At the DFT (LDA) level, TiO₂ (titanium(IV) oxide) (Fd3̄m) (remark: doubtful) shows an enthalpy of formation of -3.2 eV/atom. Experiment gives TiO2 (phase not stated) a formation enthalpy of -944.7 kJ/mol (298 K). According to PET-OMat-S (machine-learned potential), GeO₂ (germanium(IV) oxide) (P6₄22) has a V/N of 17 Å³/atom. When GeO2 (P42/mnm) is measured, the volume is 9.22 Å³/atom (diffraction). According to WC, MgSnZn2O4 (P-42m) (at 12 GPa) has a me* of 0.39 m₀. According to hybrid DFT (HSE06), Al₄TeSeS₂ (P3m1) ((0001) in-plane biaxial strain of +1.5%) has a computed band gap Eg of 1.3 eV. At the DFT-PBEsol level, Ga₂NP (Cm) shows a V/N of 15 Å³/atom. According to DFT-PBEsol, Sc₂InN₃ (Immm) (strained +6.75% in shear between [100] and [010]) has a lowest zone-center optical phonon frequency (negative if imaginary) of 130.1 cm^-1. According to DFT-PBE, Ba₂FeNbO₆ (barium ferroniobate) (P4/mmm) ((001) in-plane biaxial strain of -1.5%) (remark: not the ground state) has a DOS within ~0.2 eV of EF of 0.227 states/eV per atom, a near-EF spin polarization of -53.51 %, a largest local magnetic moment (spin contribution) of 3.537 μ_B, a ΔE vs. the undeformed cell of 6.227 meV/atom and an average in-plane stress (tensile positive) of -4.691 GPa. According to PET-OMAD-S (machine-learned potential), InScN₂ (I4̄2d) has a G_VRH of 42.69 GPa, an aggregate Young's modulus Y (VRH) of 115.9 GPa, a total energy with respect to the P3m1 structure of 23.74 meV/atom, a polycrystalline Poisson's ratio ν (Hill average) of 0.358, a longitudinal sound speed in the polycrystalline material of 6.058 km/s and a polycrystalline shear wave velocity of 2.850 km/s.